Computed values

r2SCAN+D3(BJ) gives C18H12N2Se2 (P-1) (at 4 GPa) a density of states within about 0.4 eV of the Fermi level of 0.051 states/eV per atom.
DFT-HSE06 predicts that La2Cr2C3 (C2/m) has a density of states within about 0.2 eV of the Fermi level of 0.366 states/eV per atom.
DFT (LDA) predicts that C18H16O4S2 (P21/c) has a volume of 9.1 Å³ per atom. Measurements on it find a volume of 10.39 Å³/atom (293 K, diffraction).
DFT-r2SCAN gives Mn2Co21B6 (Fm-3m) (pressure: 3 GPa) a magnetic moment of 1.23 μB per atom.
HSE06+D3(BJ) predicts that WZrS4 (Cmm2) has a calculated band gap of 0.00 eV.
DFT-PBEsol predicts that BiNbO4 (C2/c) has a calculated smallest direct gap of 2.632 eV. Experiment gives BiNbO4 (P-1) an optical gap of 3.36 eV (at an unstated temperature, by diffuse reflectance, on a polycrystal).
PET-OMat-S (machine-learned potential) predicts that TaNbZn4Tl2 (P4/mmm) ((110)-plane biaxial strain: -0.5%) has a volume of 17.5 Å³ per atom.
DFT-r2SCAN predicts that V3Co4Ge4 (Immm) has a volume of 12.8 Å³ per atom.
DFT-HSE06 predicts that MnCoZn4 (Immm) has a calculated band gap of 0.00 eV.
optB88-vdW predicts that ReSSe (P63mc) has a calculated band gap of 0.00 eV. Experimentally, ReSSe (alloy, P-1) has an optical gap of 1.39 eV (exciton peak in optical absorption).
GAM gives Cu2CaGeTe4 (Aem2) (remark: doubtful: it includes the strain energy of another functional's geometry) an energy relative to the I-42m order of 57.46 meV/atom.
DFT-PBEsol predicts that MgBePb2P4 (I-4) has a shear modulus (Hill average) of 29.98 GPa, a Young's modulus (Hill average) of 77.30 GPa, an elastic constant C11 of 82.97 GPa, an elastic constant C12 of 49.25 GPa and an elastic constant C13 of 47.49 GPa.
PBEsol+DMFT predicts that RuIr4Si5 (Cmmm) has a largest lasting moment of a d shell in the paramagnet of 0.010 μB, a largest instantaneous moment of a d shell of 1.405 μB and a mass enhancement of the quasiparticles of 1.022.
DFT-r2SCAN gives GeBi2S4 (I-4m2) a volume of 24.6 Å³ per atom.
WC gives Hf4InC2Sb (P-6m2) (remark: doubtful: the average over energy may be far from the value at the Fermi level itself, and can even change the other way) a density of states within about 0.2 eV of the Fermi level of 0.342 states/eV per atom.
DFT-r2SCAN gives InGa3AsP3 (Amm2) a density of 4.601 g/cm³, a mean distance to the nearest neighbour of 2.411 Å, a lattice constant a of 3.961 Å, a lattice constant b of 7.964 Å, a lattice constant c of 11.25 Å and a mean distance from the P site to its 4 nearest neighbours of 2.422 Å.
evGW@r2SCAN gives MnS6F2 (C2/m) (alternating spin-up and spin-down (110) planes) a calculated band gap of 3.67 eV.
DFT (LDA) gives ZrRuMnAl (F-43m) (+0.8% strain applied along the [001] axis) a volume of 14.3 Å³ per atom.
DFT (LDA) predicts that BiAsS (Pnma) has a density of states within about 0.4 eV of the Fermi level of 0.114 states/eV per atom.
DFT-PBEsol predicts that Pt6InAl (P4/mmm) has a formation energy of -0.54 eV per atom.
PET-OMat-S (machine-learned potential) gives Mn3Zn (R-3m) an elastic constant C44 of 61.22 GPa, a Poisson's ratio (Hill average) of 0.115, a longitudinal speed of sound in a polycrystal of 4.567 km/s, a transverse speed of sound in a polycrystal of 3.012 km/s and an elastic Debye temperature of 432.8 K.
PET-MAD-S 1.6 (machine-learned potential) predicts that Hg5S2Se2Te (C2/m) has a volume of 24.2 Å³ per atom.
HISS gives NbPt2Ni (I4/mmm) an elastic constant C13 of 218.7 GPa, an elastic constant C33 of 422.3 GPa, an elastic constant C44 of 151.3 GPa, a Poisson's ratio (Hill average) of 0.305, a longitudinal speed of sound in a polycrystal of 5.354 km/s and a transverse speed of sound in a polycrystal of 2.834 km/s.
HSE06+D3 predicts that C7F5N (Pc) has a volume of 13.3 Å³ per atom. As measured, C7F5N (Cmce) has a volume of 12.91 Å³/atom (180 K, diffraction).